Simulation summary

Task: estimate the LDA result for HgSO₄ [Pmn2₁].
Answer: theoretical electronic band gap 1.7 eV
When it is measured, the band gap is 4.13 eV (298 K, UV-Vis-NIR transmittance).

Task: estimate the HSE06 result for GaCaPO [P3m1].
Answer: theoretical electronic band gap 2.7 eV

Task: estimate the r²SCAN result for PtNb₅ [Cmmm].
Answer: theoretical electronic band gap 0.0 eV

Task: estimate the MN15-L result for ZrMg₂N₂ [P3̄m1] (-3% uniaxial strain along [0001], other dimensions held).
Answer: theoretical electronic band gap 0.0 eV

Task: estimate the vdW-DF-C09 result for Ga₂Ag₂LaSr [P3̄m1] (+2.4% uniaxial strain along [11-20]).
Answer: theoretical electronic band gap 0.0 eV

Task: estimate the HSE06 result for IrRu [C2/m].
Answer: theoretical electronic band gap 0.0 eV

Q: What does LDA give for eta-Sn₄Au [Ccce] (+0.8% biaxial strain in the (010) plane)?
A: The theoretical electronic band gap is 0.0 eV.

Task: estimate the HISS result for Ga6Sb3Se2S [C2/m].
Answer: theoretical electronic band gap 0.0 eV